DFT results

We ran r2SCAN on Au2InSnThY (P-4m2) and found that its V/N is 26.3 Å³ per atom.

We ran HSE06 on RbBaNiIrO6 (R-3m) and found that its calculated minimum vertical gap between the valence and conduction bands is 1.90 eV, its mass per unit volume is 6.84 g/cc and its E_hull (compound itself excluded from the hull) is 43 meV per atom.

When Hf2CO2 (Pmn21) is calculated with r2SCAN+rVV10, the mass per unit volume is 10.80 g/cc, the E_hull (compound itself excluded from the hull) is 70 meV per atom, the E_coh per atom is 8.05 eV/atom and the N(EF) is 0.05 per eV per atom.

We ran r2SCAN on Zr2SbO6 (Cc) (no spin) and found that its mass per unit volume is 6.01 g/cc and its E_coh per atom is 6.40 eV/atom.

When Ni2O3 (Fdd2) is calculated with HSE06, the calculated minimum vertical gap between the valence and conduction bands is 1.50 eV, the mass per unit volume is 6.26 g/cc and the E_hull (compound itself excluded from the hull) is 274 meV per atom. In the lab, Ni2O3 (phase not stated) shows a density of 4.84 g/cm³.

We ran PBEsol+DMFT at 600 K with a fixed double counting on FeGa6LiRh4 (C2/m) (double counting: fixed, bands: pbesol, kelvin: 600) and found that its minimum of the magnetic-ion character at the VBM and at the CBM (DMFT, 0 if gapless or if the gap is set by a wide band) is 0.00 %.

We ran the learned potential PET-MAD, at its own relaxed structure and not DFT's on GaN6Ta3 (Cmc21) and found that its volume V after geometry optimisation with a machine-learned force field is 10.59 Å³ per atom, its MLIP formation energy (MLIP-relaxed structures) is -1.006 eV/atom and its formation energy with respect to competing phases, with relaxations and energies from the same ML interatomic potential is 139 meV per atom.

When CsGaPo2 (C2/c) is calculated with r2SCAN+rVV10, the G is 4.9 GPa and the modulus of elasticity in tension is 13.6 GPa.

When As4Mn5 (Cmc21) is calculated with r2SCAN, the formation energy from the elements is -0.42 eV/atom.

When AlN9 (Pm-3m) is calculated with G0W0 from HSE06, the lowest direct QP gap from one-shot GW starting from HSE06 is 7.23 eV and the difference between the lowest direct and fundamental band gaps (E_dir − Eg) from G₀W₀ on top of HSE06 is 0.00 eV.

We ran r2SCAN on F6NbY (C2/m) and found that its magnetization M is 0.00 μB per atom.

We ran r2SCAN on the (001) LiNO3Si2 surface (Pc) and found that its surface formation energy is 1.69 J/m2.

We ran PBEsol+DMFT at 600 K with a fixed double counting, paramagnetic on S6TaTi (P-1) (double counting: fixed, bands: pbesol, kelvin: 600) and found that its PM-state E_gap (DMFT) is 0.0 eV, its m*/m_DFT from DMFT is 1.25, its Sommerfeld parameter γ per f.u. in dynamical mean-field theory (DMFT) is 4.8 mJ/(mol K²), its maximum persistent local magnetic moment along one axis in the paramagnetic state (DMFT) is 0.24 μB and its largest equal-time local moment ⟨m_z²⟩^(1/2) from dynamical mean-field theory (DMFT) is 1.53 μB.

We ran r2SCAN+U on Li2Mn(CO3)2(O2) (C2/c) and found that its mass per unit volume is 2.73 g/cc and its E_hull (compound itself excluded from the hull) is 158 meV per atom.

We ran r2SCAN+U on CdNi3O8Xe (R-3m) and found that its site magnetic moment (max.) is 1.67 μB, its magnetization is 0.00 T and its energetic preference for ferromagnetism over the lowest-lying alternative ordering is -2 meV per magnetic atom.

When Al11FeMn3 (P1) is calculated with r2SCAN, the G is 88 GPa and the modulus of elasticity in tension is 207 GPa.

When CuIn3La2 (P6/mmm) is calculated with r2SCAN, the calculated bandgap is 0.00 eV.

When the (11-20) BeMn3Nb2 surface (R-3m) (non-spin-polarized) is calculated with PBEsol, the surface formation energy is 3.13 J/m2.

When LaRuSiO5 (P-1) is calculated with HSE06, the magnetization M is 0.00 μB per atom.

When In3O5 (P3) is calculated with r2SCAN, the calculated bandgap is 0.00 eV.

When orthorhombic Ni2Si is calculated with r2SCAN, the V/N is 10.7 Å³ per atom. Experiment gives Ni2Si (Pnma) a volume of 10.92 Å³/atom (diffraction).

When Mg2Al2Se5 (P-3m1) is calculated with HSE06, the calculated bandgap is 2.14 eV.

We ran r2SCAN on Ga2GeMgO6 (Imma) and found that its V/N is 10.3 Å³ per atom.

We ran G0W0 from HSE06 with spin-orbit coupling on Au2S4Sn3 (R-3m) (start: HSE06) and found that its G0W0 class margin is 0.09 eV.